Simulation summary

Calculations on HoNiGe₃ (space group Cmmm) with PBE yield a lattice constant a of 4.084 Å, a lattice constant b of 21.68 Å and a lattice constant c of 4.085 Å.
Calculations on FeB-type hafnium monosilicide (sheared by +1.5% between the [010] and [100] axes) with LDA yield a mean distance to the nearest neighbour of 2.541 Å, a shortest distance from Si to its first shell of neighbours of 2.431 Å and a longest distance from Si to its first shell of neighbours of 2.852 Å.
Calculations on Pb₃ZrTi₂O₉ (space group Pm) ((010) biaxial strain, ε_∥ = +1.6%, ε_⊥ = 0) with PBE+U yield a calculated smallest direct gap of 2.750 eV.
With HSE06@PBE, we obtain for bismuth antimonate (BiSbO₄) (space group Cmmm) ((001) biaxial strain, ε_∥ = +1.6%, ε_⊥ = 0) a calculated smallest direct gap of 2.896 eV.
With PET-OMat-S (machine-learned potential), we obtain for Be₄Se₃S (space group P4̄3m) ((111) biaxial strain, ε_∥ = -3%, ε_⊥ = 0) an energy relative to the unstrained cell of 20.30 meV/atom and a mean in-plane stress, positive in tension of -6.966 GPa.
With HSE06@PBE, we obtain for hexagonal molybdenum(IV) telluride (ε_[11̄00] = +2.4%, uniaxial) a calculated smallest direct gap of 1.322 eV. Measurements on unstrained MoTe2 (P63/mmc) find a smallest direct gap of 1.06 eV (spectroscopic ellipsometry).
With HSE06@PBE, we obtain for SnGeSi₂O₈ (space group P1) (ε_[001] = +0.8%, uniaxial) a calculated smallest direct gap of 4.785 eV.
With PBEsol, we obtain for L11 NiCu (ε_[0001] = +3%, uniaxial) a lattice constant a of 2.457 Å, a lattice constant c of 12.56 Å, a density of 9.267 g/cm³, a mean distance to the nearest neighbour of 2.457 Å, a shortest distance from Ni to its first shell of neighbours of 2.457 Å and a longest distance from Ni to its first shell of neighbours of 2.529 Å.
With PBEsol, we obtain for 4H-copper (space group P6₃/mmc) a density of states within about 0.2 eV of the Fermi level of 0.309 states/eV per atom, a shear modulus (Hill average) of 57.19 GPa, a Young's modulus (Hill average) of 153.9 GPa, an elastic constant C11 of 256.6 GPa, an elastic constant C12 of 148.5 GPa and an elastic constant C13 of 99.71 GPa. Experiment gives Cu (Fm-3m) a shear modulus of 45.5 GPa (polycrystal, 291 K, worked, oscillation method). Experiment gives Cu (fcc, Fm-3m) a Young's modulus of 124 GPa.
Calculations on tungsten hemicarbide (W₂C) (space group Pnnm) with PW91 yield a calculated band gap of 0.00 eV. In experiments on W2C (hexagonal), the band gap is 0 eV (a metal, no gap).
With PBEsol, we obtain for TaRuRhCo (space group Pmmm) (under uniaxial strain of +3% in the [010] direction, other dimensions fixed) a mean distance to the nearest neighbour of 2.669 Å, a shortest distance from Ta to its first shell of neighbours of 2.669 Å and a longest distance from Ta to its first shell of neighbours of 2.721 Å.
Calculations on CuZr (space group Cmcm) (+1% uniaxial strain along [001]) with PBEsol yield a lattice constant a of 3.175 Å, a lattice constant b of 10.36 Å, a lattice constant c of 4.126 Å, a density of 7.573 g/cm³, a mean distance to the nearest neighbour of 2.632 Å and a shortest distance from Zr to its first shell of neighbours of 2.735 Å. In experiments on unstrained CuZr (amorphous, metallic glass), the density is 7.33 g/cm³.